First-principles data

Within SevenNet-0 (machine-learned potential), La2NiIn5Ga5 (I-4m2, #119) is found to have an average volume per atom of 23.8 Å³ per atom.
Ta5C6 (P63/mcm, #193) was studied in GGA-PBE, where its average volume per atom equals 12.0 Å³ per atom.
Experiment gives YbSe (Fm-3m) a volume of 26.09 Å³/atom (diffraction). rock-salt YbSe was studied in PBE+D3(BJ)-ATM, where its average volume per atom equals 24.0 Å³ per atom.
When Ag (Fm-3m) is measured, the volume is 17.06 Å³/atom (diffraction). Ag (Cmcm, #63) was studied in EAM (force field), where its average volume per atom equals 18.2 Å³ per atom.
Within MACE-MPA-0+D3(BJ) (machine-learned potential), InGa2AlO6 (R3, #146) (under biaxial strain of -0.5% in the (0001) plane) is found to have an average volume per atom of 10.1 Å³ per atom.
Experimentally, unstrained Ge (Fd-3m) has a volume of 22.64 Å³/atom (298 K, diffraction). hexagonal-diamond Ge (under biaxial strain of -2% in the (0001) plane) was studied in GGA-PBE, where its average volume per atom equals 23.2 Å³ per atom.
Within SevenNet-l3i5 (machine-learned potential), HfVO4 (P-4m2, #115) is found to have an average volume per atom of 10.7 Å³ per atom.
Within GGA-PBEsol, ZrGeSi2O8 (I-4, #82) (under biaxial strain of -0.75% in the (001) plane) is found to have an average volume per atom of 9.4 Å³ per atom.
Sb8Te3Se9 (Pm, #6) (+0.5% uniaxial strain parallel to [010]) was studied in PET-OMat-S+D3(BJ) (machine-learned potential), where its average volume per atom equals 27.9 Å³ per atom.
In experiments on MoIr (Pmma), the volume is 14.64 Å³/atom (diffraction). B19 MoIr was studied in GGA-PBE, where its average volume per atom equals 15.0 Å³ per atom.
TaNb2AsO10 (P-4, #81) was studied in PET-OMat-S+D3(BJ) (machine-learned potential), where its average volume per atom equals 13.5 Å³ per atom.
Within SevenNet-0 (machine-learned potential), Sc3CoBC3 (Cm) is found to have an average volume per atom of 11.6 Å³ per atom.